{"formula": "rock-salt HfN", "sg": "Fm-3m", "experimental value": "resistivity = 33 μΩ cm (295 K, handbook value)", "xc": "r2SCAN", "electrical resistivity at 300 K [μΩ-cm]": 15.8}
{"formula": "Al2Ge2La", "sg": "P-3m1", "case": "-1% uniaxial strain along [0001]", "xc": "PBEsol", "electrical resistivity at 300 K [μΩ-cm]": 21.5}
{"formula": "HfTi3C4", "sg": "P4/mmm", "xc": "PBEsol", "electrical resistivity at 300 K [μΩ-cm]": 18.4}
{"formula": "NiW3", "sg": "Pm-3m", "xc": "PBEsol", "electrical resistivity at 300 K [μΩ-cm]": 14.0}
{"formula": "MgCu2-type W2Zr", "xc": "PBEsol", "electrical resistivity at 300 K [μΩ-cm]": 11.5}
{"formula": "rock-salt scandium monoarsenide", "case": "+1% biaxial strain in the (001) plane", "experimental value": "unstrained ScAs (Fm-3m): resistivity = 219 μΩ cm (powder, 300 K, four-lead)", "xc": "PBEsol", "electrical resistivity at 300 K [μΩ-cm]": 15.2}
{"formula": "B2 HfRu", "xc": "PBEsol", "electrical resistivity at 300 K [μΩ-cm]": 5.5}
{"formula": "C3HfTi2", "sg": "P-3m1", "xc": "PBEsol", "electrical resistivity at 300 K [μΩ-cm]": 13.9}
{"formula": "O1-lithium titanium disulfide", "xc": "PBEsol", "electrical resistivity at 300 K [μΩ-cm]": 77.2}
{"formula": "niobium metal", "sg": "Im-3m", "experimental value": "resistivity = 12.5 μΩ cm (273.15 K, high purity)", "xc": "r2SCAN", "electrical resistivity at 300 K [μΩ-cm]": 19.2}
{"formula": "TiTaW2", "sg": "P4mm", "xc": "r2SCAN", "electrical resistivity at 300 K [μΩ-cm]": 21.4}
{"formula": "hcp rhenium", "case": "at 7.5 GPa", "experimental value": "Re (P63/mmc) at ambient pressure: resistivity = 19.3 μΩ cm (293 K, handbook value)", "xc": "PBEsol", "electrical resistivity at 300 K [μΩ-cm]": 11.2}
{"formula": "rock-salt ScSb", "sg": "Fm-3m", "xc": "r2SCAN", "electrical resistivity at 300 K [μΩ-cm]": 16.4}
{"formula": "antifluorite dirhodium phosphide", "xc": "r2SCAN", "electrical resistivity at 300 K [μΩ-cm]": 3.9}
{"formula": "B2 RuZr", "case": "at 6 GPa", "xc": "r2SCAN", "electrical resistivity at 300 K [μΩ-cm]": 5.7}
{"formula": "elemental silver", "sg": "Fm-3m", "case": "at 15 GPa", "experimental value": "Ag (Fm-3m) at ambient pressure: resistivity = 1.6 μΩ cm (bulk)", "xc": "r2SCAN", "electrical resistivity at 300 K [μΩ-cm]": 1.2}
{"formula": "AlB2-type ZrB2", "sg": "P6/mmm", "experimental value": "resistivity = 9.2 μΩ cm (hexagonal)", "xc": "PBEsol", "electrical resistivity at 300 K [μΩ-cm]": 4.8}
{"formula": "Mo2TaW", "sg": "Fm-3m", "xc": "r2SCAN", "electrical resistivity at 300 K [μΩ-cm]": 4.6}
{"formula": "AlMgSi", "sg": "P4/nmm", "xc": "PBEsol", "electrical resistivity at 300 K [μΩ-cm]": 9.9}
{"formula": "AlB2-type scandium diboride", "sg": "P6/mmm", "case": "at 6 GPa", "experimental value": "ScB2 (P6/mmm) at ambient pressure: resistivity = 55 μΩ cm (293 K, approximate, read from a figure)", "xc": "r2SCAN", "electrical resistivity at 300 K [μΩ-cm]": 7.9}
{"formula": "In2Li3", "sg": "R-3m", "case": "+1.5% shear strain between [1-100] and [0001]", "xc": "PBEsol", "electrical resistivity at 300 K [μΩ-cm]": 11.5}
{"formula": "AlB2-type tantalum diboride", "sg": "P6/mmm", "case": "-1.2% uniaxial strain along [11-20]", "experimental value": "unstrained TaB2 (P6/mmm): resistivity = 14 μΩ cm (298 K, probably sintered sample)", "xc": "r2SCAN", "electrical resistivity at 300 K [μΩ-cm]": 11.5}
{"formula": "hexagonal close-packed magnesium metal", "case": "+3% biaxial strain in the (0001) plane, other dimensions held", "experimental value": "unstrained Mg (hcp, P63/mmc): resistivity = 4.35 μΩ cm (293 K)", "xc": "PBEsol", "electrical resistivity at 300 K [μΩ-cm]": 4.5}
{"formula": "WTaC2", "sg": "Imm2", "case": "on the lattice of WMoC2", "xc": "PBEsol", "electrical resistivity at 300 K [μΩ-cm]": 25.0}
{"formula": "AuCd-type IrMo", "xc": "PBEsol", "electrical resistivity at 300 K [μΩ-cm]": 10.1}
{"formula": "B2 CuPd", "sg": "Pm-3m", "case": "at 20 GPa", "experimental value": "CuPd (Pm-3m) at ambient pressure: resistivity = 5.48 μΩ cm (polycrystal, 295 K, resistometry)", "xc": "r2SCAN", "electrical resistivity at 300 K [μΩ-cm]": 3.1}
{"formula": "IrScSi3", "sg": "I4mm", "xc": "PBEsol", "electrical resistivity at 300 K [μΩ-cm]": 41.1}
{"formula": "fcc gold", "case": "at 8 GPa", "experimental value": "Au (Fm-3m) at ambient pressure: resistivity = 2.3 μΩ cm (bonding wire)", "xc": "PBEsol", "electrical resistivity at 300 K [μΩ-cm]": 1.9}
{"formula": "Ti", "sg": "P6/mmm", "case": "+0.5% uniaxial strain along [1-100]", "experimental value": "unstrained Ti (P63/mmc): resistivity = 42 μΩ cm (bulk)", "xc": "PBEsol", "electrical resistivity at 300 K [μΩ-cm]": 52.1}
{"formula": "C15 Mo2Zr", "sg": "Fd-3m", "case": "+2.4% biaxial strain in the (001) plane", "xc": "r2SCAN", "electrical resistivity at 300 K [μΩ-cm]": 14.1}
{"formula": "B2 ScAg", "sg": "Pm-3m", "case": "+2% uniaxial strain along [001]", "xc": "PBEsol", "electrical resistivity at 300 K [μΩ-cm]": 22.3}
{"formula": "molybdenum dihydride", "sg": "I4/mmm", "case": "on the lattice of TiH2", "xc": "r2SCAN", "electrical resistivity at 300 K [μΩ-cm]": 27.4}